{"compound": "MgAs2O6", "space_group": "C2/m", "method": "GGA-PBEsol", "average volume per atom [Å3/atom]": 12}
{"compound": "niobium diboride (NbB2)", "space_group": "P6_3/mmc", "method": "GGA-PBEsol", "ΔH_f [eV atom⁻¹]": -0.7, "experiment": "NbB2 (P6/mmm): formation enthalpy = -247 kJ/mol, or -0.854 eV/atom (298 K, oxygen bomb calorimetry)"}
{"compound": "ZrAu3", "space_group": "P63/mmc", "method": "GGA-PBEsol", "frequency of the lowest Γ-point optical mode (negative values denote imaginary frequencies) [cm^-1]": 36.66, "basal-plane ρ_e-ph at 300 K [μΩ cm]": 38.88, "c-axis resistivity due to electron-phonon scattering at 300 K [μΩ cm]": 64.71, "electron-phonon mass enhancement parameter λ": 0.747, "electronic mean free path ℓ at 300 K [nm]": 3.322}
{"compound": "LaGaAl3", "space_group": "Fmm2", "method": "PBEsol+U", "theoretical band gap E_g [eV]": 0.0}
{"compound": "RbHg4P2Bi", "space_group": "R-3m", "method": "r2SCAN+SOC", "theoretical band gap E_g [eV]": 0.0}
{"compound": "K2CsOBr", "space_group": "P4/mmm", "method": "DFT-LDA", "ΔH_f [eV atom⁻¹]": -1.7}
{"compound": "K2YBiSe4", "space_group": "P2/m", "method": "r²SCAN", "electron effective mass [m₀]": 0.36}
{"compound": "In2Ti2O7", "space_group": "C2/m", "method": "optB88-vdW", "theoretical minimum vertical band gap [eV]": 2.930}
{"compound": "Ru2PtNi", "space_group": "Cmmm", "system": "+2.4% biaxial strain in the (100) plane", "method": "GGA-PBEsol", "average volume per atom [Å3/atom]": 14}
{"compound": "Ca2Y2AgAuTe6", "space_group": "Amm2", "method": "r²SCAN", "average volume per atom [Å3/atom]": 30}
{"compound": "CoCuAg8", "space_group": "Cmmm", "method": "GGA-PBEsol", "remark": "not the ground state", "ΔH_f [eV atom⁻¹]": 0.1}
{"compound": "AlB2-type scandium diboride", "space_group": "P6/mmm", "method": "HSE12s", "average volume per atom [Å3/atom]": 10, "experiment": "volume = 10.08 Å³/atom (diffraction)"}
{"compound": "Ta3TiCN3", "space_group": "P4mm", "method": "PET-OMAD-S (machine-learned potential)", "average volume per atom [Å3/atom]": 10}
{"compound": "Pt5In", "space_group": "P-62m", "system": "-0.8% biaxial strain in the (0001) plane", "method": "HSE", "theoretical band gap E_g [eV]": 0.0}
{"compound": "TiVWN3", "space_group": "P-6", "method": "GGA-PBEsol", "average volume per atom [Å3/atom]": 9}
{"compound": "PdPtSn2", "space_group": "Pmn2_1", "method": "DFT-LDA", "electronic density of states near the Fermi level (within about 0.4 eV) [states/eV per atom]": 0.287}
{"compound": "NbMoSeTe3", "space_group": "P3m1", "method": "r2SCAN+rVV10", "unit-cell parameter a [Å]": 3.563, "unit-cell parameter c [Å]": 13.86, "calculated density [g/cm³]": 7.093, "mean distance to the closest neighbouring atom [Å]": 2.697, "smallest first-neighbour distance of niobium [Å]": 2.600, "longest Nb–neighbour distance in the first coordination sphere [Å]": 2.809}
{"compound": "orthorhombic germanium monosulfide", "system": "+0.8% uniaxial strain along [001]", "method": "r2SCAN+rVV10", "frequency of the lowest Γ-point optical mode (negative values denote imaginary frequencies) [cm^-1]": 43.09}
{"compound": "ScHf3Ta2", "space_group": "P-62m", "method": "MACE-MPA-0 (machine-learned potential)", "frequency of the lowest Γ-point optical mode (negative values denote imaginary frequencies) [cm^-1]": 39.85}
{"compound": "Ti2Au", "space_group": "I4/mmm", "method": "HSE", "θ_D from the mean sound velocity [K]": 345.5}
{"compound": "Mg4NbPN6", "space_group": "Cm", "method": "GGA-PBEsol", "bulk modulus K [GPa]": 138}
{"compound": "Sn2SiS2Se4", "space_group": "P3m1", "method": "PET-OMat-S+D3(BJ) (machine-learned potential)", "frequency of the lowest Γ-point optical mode (negative values denote imaginary frequencies) [cm^-1]": 19.23}
{"compound": "K3Bi3Te2SSe3", "space_group": "Cm", "method": "PET-OMat-S (machine-learned potential)", "remark": "without LO-TO splitting", "maximum zone-center phonon frequency (no LO-TO splitting) [cm^-1]": 187}
{"compound": "Mo2TaW2N5", "space_group": "P3m1", "method": "r2SCAN+SOC", "electronic density of states near the Fermi level (within about 0.2 eV) [states/eV per atom]": 0.452}
{"compound": "body-centered cubic barium", "system": "+1.5% biaxial strain in the (001) plane", "method": "mBEEF", "electronic density of states near the Fermi level (within about 0.2 eV) [states/eV per atom]": 1.327, "⟨v_F⟩ [10⁵ m/s]": 3.560, "energy relative to the unstrained structure [meV per atom]": 0.458, "mean biaxial stress (tension positive) [GPa]": 0.161}
{"compound": "ordered CdS0.5Te0.5", "space_group": "Pmn2_1", "system": "at 1.5 GPa", "method": "DFT-LDA", "remark": "without LO-TO splitting", "maximum zone-center phonon frequency (no LO-TO splitting) [cm^-1]": 290}
{"compound": "LuWO4", "space_group": "Cmmm", "method": "PET-OMat-S (machine-learned potential)", "frequency of the lowest Γ-point optical mode (negative values denote imaginary frequencies) [cm^-1]": 71.84}
{"compound": "SrMn2Sn2", "space_group": "I4/mmm", "method": "HSE", "theoretical band gap E_g [eV]": 0.0}
{"compound": "CaAgSiGe2", "space_group": "I4mm", "method": "AM05", "average volume per atom [Å3/atom]": 20}
{"compound": "CaMg3As2N6", "space_group": "P1", "method": "r²SCAN", "hole effective mass (harmonic mean over directions) [m₀]": 1.646, "highest Γ-point phonon frequency of the simulation cell [cm^-1]": 866.8, "Mg2AsN3–Ca2AsN3 mixing energy (Cmc21 endmembers as reference) [meV per atom]": 15.78}
{"compound": "InGa4N2As3", "space_group": "R3m", "method": "r²SCAN", "average volume per atom [Å3/atom]": 19}
{"compound": "Ag2HgGeTeSSe2", "space_group": "P1", "method": "r²SCAN", "ΔH_f [eV atom⁻¹]": -0.2}